Computed values

- W₂VS₄Se₂ [P3m1, no. 156], spins antiparallel between neighbouring (101̄0) planes: rev-vdW-DF2 average DOS within approximately ±0.4 eV of the Fermi level 0.289 states/eV per atom, maximum local spin moment 0.000 μ_B, energy relative to the ferromagnetically initialized configuration 28.66 meV per V atom
- ordered In₀.₄Al₀.₆P [R3m, no. 160], (0001) in-plane biaxial strain of +2%: DFT-PBEsol perpendicular strain ε⊥ along the (0001) normal -1.115 %
- antimony trisulfide, 2D form, uniaxially strained by +1.6% along a shortest lattice vector, transverse dimensions unchanged: DFT-PBEsol energy difference ΔE with respect to the unstrained lattice 1.472 meV/atom, uniaxial membrane stress (negative in compression) 0.717 N/m
- barium hafnium tantalum oxide (Ba₂HfTaO₆) [P4/mmm, no. 123], (110) in-plane biaxial strain of -2%: DFT-r2SCAN average volume per atom 13.7 Å³ per atom
- barium gallium vanadium oxide (Ba₂GaVO₆) [Fm3̄m, no. 225]: DFT-PBEsol E_form -2.62 eV/atom
- BaPdS3 [P63/mmc]: evGW0@r2SCAN computed band-gap energy 1.23 eV
- Hf₅Fe₄Cu intermetallic [P4/mmm, no. 123]: HSEsol computed band-gap energy 0.00 eV
- wolframite-type NiMoO4 [P2/c], at 10 GPa: DFT-HSE06 maximum local spin moment 1.705 μ_B; vs measured: NiMoO4 (C2/m) at ambient pressure: ordered moment 1.62 μB (for Ni, 1.5 K, neutron powder diffraction)
- Sn4CdS4Te [I4/m], on the lattice of Pb4CdS4Te: DFT-r2SCAN average nearest-neighbor distance 2.638 Å, average nearest-neighbor distance at the 6-coordinate Sn site 3.061 Å
- MnFe₃Al₂ intermetallic [Cmmm, no. 65]: PET-OMat-S (machine-learned potential) compression modulus 144 GPa
- C4H5IN2O [P-1], -4.5% biaxial strain in the (010) plane, other dimensions held: HSE06+D3 average nearest-neighbor distance 1.239 Å, shortest O–neighbor distance in the first coordination shell 1.340 Å, distance from oxygen to the furthest atom in its first coordination sphere 1.396 Å
- strontium magnesium gold silicide (SrMgAuSi₂) [I4̄m2, no. 119]: DFT-r2SCAN a 4.335 Å, unit-cell parameter c 10.87 Å, crystal density 5.934 g/cm3, average nearest-neighbor distance 2.665 Å
- Cs₃RbK₂BiAs [P3m1, no. 156]: r2SCAN+D3(BJ) (remark: doubtful: it includes the strain energy of another functional's geometry) E_form -0.48 eV/atom
- Ru₃PtNiAl₅ intermetallic [P4mm, no. 99]: OFR2 average DOS within approximately ±0.2 eV of the Fermi level 0.420 states/eV per atom
- C3HClTe3 [P21/c]: DD-r2SCANH computed band-gap energy 1.78 eV
- hafnium tin platinum sulfide (HfSnPt₂S₈) [C2/m, no. 12], C2/m site ordering, fraction of unlike pairs = 33%: DFT-r2SCAN total energy minus that of the C2/m configuration in which 67% of pairs are unlike -31.80 meV/atom
- V₆CuTeSe [P6̄, no. 174]: SevenNet-l3i5 (machine-learned potential) (remark: doubtful: it relaxed to a cell whose proportions differ from the given one's by over 8%) VRH shear modulus G 38.73 GPa, E_Hill 107.1 GPa, C11 214.1 GPa, C12 161.4 GPa, C13 115.3 GPa, C33 182.4 GPa
- tin tantalum selenide (SnTaSe₄) [C2/m, no. 12]: r2SCAN+rVV10 average nearest-neighbor distance at the 6-coordinate Sn site 2.750 Å
- PbSnO3 [C2/m], +1.5% biaxial strain in the (001) plane: rev-vdW-DF2 average volume per atom 15.9 Å³ per atom; vs measured: unstrained PbSnO3 (Fd-3m): volume 15.39 Å³/atom (diffraction)
- MnB₂GeO₆ [R3̄, no. 148], FM state: PBEsol+U maximum local spin moment 4.660 μ_B
- Sc4PSeS2 [Cmmm]: DFT-PBEsol average volume per atom 18.1 Å³ per atom
- CSe2 [P42/mnm], at 4 GPa: rVV10 effective mass of electrons 0.55 mₑ
- calcium cadmium phosphide (CaCd₂P₂) [P3̄m1, no. 164], (0001) in-plane biaxial strain of +2%: PET-MAD-S 1.6 (machine-learned potential) average volume per atom 23.0 Å³ per atom; vs measured: unstrained CaCd2P2 (P-3m1): volume 22.28 Å³/atom (diffraction)
- C₄H₅N₃O₅ [P1̄, no. 2]: rVV10 E_form -0.54 eV/atom
- Ni8AuAgSn2 [P3m1]: DFT-r2SCAN average DOS within approximately ±0.4 eV of the Fermi level 0.962 states/eV per atom
- Mo₈Ni intermetallic [I4/mmm, no. 139]: OFR2 (remark: doubtful: it includes the strain energy of another functional's geometry) E_form 0.11 eV/atom
- FeS6F2 [P-1], spins alternating (001) planes: DFT-HSE06 maximum local spin moment 3.669 μ_B
- Sr2AsCl [R-3m]: DFT-r2SCAN E_form -1.97 eV/atom
- zirconium tantalum niobium antimonide (ZrTaNbSb) [I4/mmm, no. 139]: DFT-r2SCAN average DOS within approximately ±0.2 eV of the Fermi level 0.637 states/eV per atom
- Sr3Mg2Ag2Bi4 [P-3m1], -1.2% biaxial strain in the (0001) plane: vdW-DF2 average volume per atom 33.7 Å³ per atom
- BaSrH₂Br₄ [Pm, no. 6]: PBE0 computed band-gap energy 6.61 eV
- La₄NiPt₃Sn₂ intermetallic [Cm, no. 8], (010)-plane biaxial strain: +2%, cell clamped out of plane: SevenNet-l3i5 (machine-learned potential) (remark: doubtful: it relaxed to a cell whose proportions differ from the given one's by over 8%) energy difference ΔE with respect to the unstrained lattice 10.53 meV/atom, ⟨σ∥⟩ (tension positive) 3.237 GPa